Mg₂ZnO₃ [Immm] | PBEsol (remark: without LO-TO splitting) | highest phonon wavenumber at q = 0 (without LO–TO splitting): 488 1/cm
Y₂HfTiO₇ [C2/m], C2/m chemical order, 0% hetero-pairs | PBE | relative energy vs. Cm ordering: 10.09 meV atom⁻¹
Ba₂Cu₃O₄Cl₂ [I4/mmm], [001]–[100] shear strain: +1.5% | PET-OMAD-S (machine-learned potential) | elastic strain energy: 0.173 meV atom⁻¹ | tangential stress: 0.205 GPa
TaVMoO₈ [Cm], uniaxial strain ∥ [001]: +1% | r²SCAN | calculated direct gap Eg,dir: 1.848 eV
Cu2OF2 [C2/m], on the lattice of Sn2OF2 | rev-vdW-DF2 | mean nearest-neighbor separation: 1.859 Å | mean first-shell distance ⟨R⟩ for the Cu site: 1.919 Å
ordered InTe₀.₅Se₀.₅ [Cm] | LDA (remark: doubtful: the gap is so narrow that the bands may be crossed or inverted) | calculated direct gap Eg,dir: 0.112 eV
Ba₂TiNbO₆ [P4/mmm] | LDA (remark: doubtful: it includes the strain energy of another functional's geometry) | E_f: -3.55 eV/atom
ZrCuP [P6̄2m] | SevenNet-l3i5 (machine-learned potential) | second-order elastic constant C44: 64.02 GPa | ν_VRH: 0.354 | speed of sound (longitudinal, polycrystalline): 5.408 km s⁻¹ | transverse wave speed cT in a polycrystalline solid: 2.570 km s⁻¹ | θD from elastic constants: 347.7 K
BaAl₂TiO₆ [R32] | PBEsol | mass density: 5.172 g/cm³ | mean nearest-neighbor separation: 1.926 Å | length of lattice vector a: 5.291 Å | lattice parameter c: 13.31 Å | average of the 3 shortest interatomic distances from the Ti site: 1.902 Å
Mn₃AuZn₂ [Cmmm] | PBE | mean density of states in a window of roughly ±0.2 eV centred on EF: 0.827 states/eV per atom | spin polarisation of the electronic states near the Fermi level: -61.66 % | maximum atom-resolved spin moment: 3.305 μB
cubic calcium titanate [Pm3̄m], under an applied pressure of 3 GPa | LAK | effective mass of electrons: 0.62 m₀
Se [Pmma], -1.5% biaxial strain in the (001) plane | r2SCAN+D3(BJ) | mean density of states in a window of roughly ±0.2 eV centred on EF: 0.396 states/eV per atom | avg. Fermi velocity vF: 10.92 10⁵ m/s | half-trace of the in-plane stress tensor (compression negative): -2.506 GPa
Si2GeO6 [C222], +2% biaxial strain in the (010) plane, other dimensions held | mBJ (remark: doubtful) | directionally averaged hole effective mass (harmonic mean): 3.917 m₀
GaAlS₃ [Cm] | PBEsol (remark: doubtful) | directionally averaged hole effective mass (harmonic mean): 0.874 m₀
marcasite FeS2 [Pnnm], +1.6% uniaxial strain along [001] | PBE | volume: 13.8 Å3/atom [experiment: unstrained FeS2 (Pnnm): volume = 13.61 Å³/atom (diffraction)]
Cs₂SnCdCl₆ [P4/mmm] | MACE-MPA-0 (machine-learned potential) | volume: 32.9 Å3/atom